{"formula": "rock-salt InTe", "xc": "r2SCAN0", "remark": "without LO-TO splitting", "maximum zone-center phonon frequency (no LO-TO splitting) [cm⁻¹]": 80}
{"formula": "AgBiBr6Cs2 double perovskite", "xc": "PBE+D3", "remark": "without LO-TO splitting", "maximum zone-center phonon frequency (no LO-TO splitting) [cm⁻¹]": 173, "experiment": "highest zone-centre phonon 177.3 cm⁻¹ (single crystal, multi-wavelength Raman spectroscopy)"}
{"formula": "413 MAX phase AlN3Ti4", "xc": "rVV10", "remark": "without LO-TO splitting", "maximum zone-center phonon frequency (no LO-TO splitting) [cm⁻¹]": 587, "experiment": "highest zone-centre phonon 592 cm⁻¹ (300 K, Raman scattering)"}
{"formula": "CaWO4", "sg": "I41/a", "xc": "PBE+U", "remark": "without LO-TO splitting", "maximum zone-center phonon frequency (no LO-TO splitting) [cm⁻¹]": 890, "experiment": "highest zone-centre phonon 911 cm⁻¹ (room-temperature Raman scattering)"}
{"formula": "rock-salt CrN", "sg": "Fm-3m", "xc": "revPBE", "remark": "without LO-TO splitting", "maximum zone-center phonon frequency (no LO-TO splitting) [cm⁻¹]": 510, "experiment": "CrN (Fm-3m): highest zone-centre phonon 403 cm⁻¹ (film, 300 K, far-infrared ellipsometry)"}
{"formula": "C", "sg": "Fd-3m", "xc": "HSE06+D3", "remark": "without LO-TO splitting", "maximum zone-center phonon frequency (no LO-TO splitting) [cm⁻¹]": 1386, "experiment": "highest zone-centre phonon 1332 cm⁻¹ (diamond, single crystal, Raman)"}
{"formula": "Cr2HgS4", "sg": "Fd-3m", "xc": "r2SCAN+D3", "remark": "D3 may have made this false; without LO-TO splitting", "maximum zone-center phonon frequency (no LO-TO splitting) [cm⁻¹]": 392}
{"formula": "perovskite CoF3K", "xc": "optB88-vdW", "remark": "without LO-TO splitting", "maximum zone-center phonon frequency (no LO-TO splitting) [cm⁻¹]": 421, "experiment": "highest zone-centre phonon 423 cm⁻¹ (at room temperature, by infrared reflectivity, on a single crystal)"}
{"formula": "wolframite-type MgO4W", "xc": "vdW-DF3-opt2", "remark": "without LO-TO splitting", "maximum zone-center phonon frequency (no LO-TO splitting) [cm⁻¹]": 898, "experiment": "highest zone-centre phonon 916.8 cm⁻¹ (wolframite, highest Raman-active mode (Ag); infrared modes not listed, Raman spectroscopy)"}
{"formula": "Ag2O4W", "sg": "Pnn2", "xc": "r2SCAN+D4", "remark": "without LO-TO splitting", "maximum zone-center phonon frequency (no LO-TO splitting) [cm⁻¹]": 892, "experiment": "Ag2O4W (Fd-3m): highest zone-centre phonon 912 cm⁻¹ (powder, micro-Raman)"}
{"formula": "tetragonal BiOI", "sg": "P4/nmm", "xc": "r2SCAN+D4", "remark": "without LO-TO splitting", "maximum zone-center phonon frequency (no LO-TO splitting) [cm⁻¹]": 449}
{"formula": "T′-CuNd2O4", "xc": "PET-OMat, harmonic, on a structure that the potential relaxed and DFT didn't", "remark": "without LO-TO splitting", "maximum zone-center phonon frequency (no LO-TO splitting) [cm⁻¹]": 493, "experiment": "highest zone-centre phonon 510 cm⁻¹ (single crystal, 300 K, infrared reflectance)"}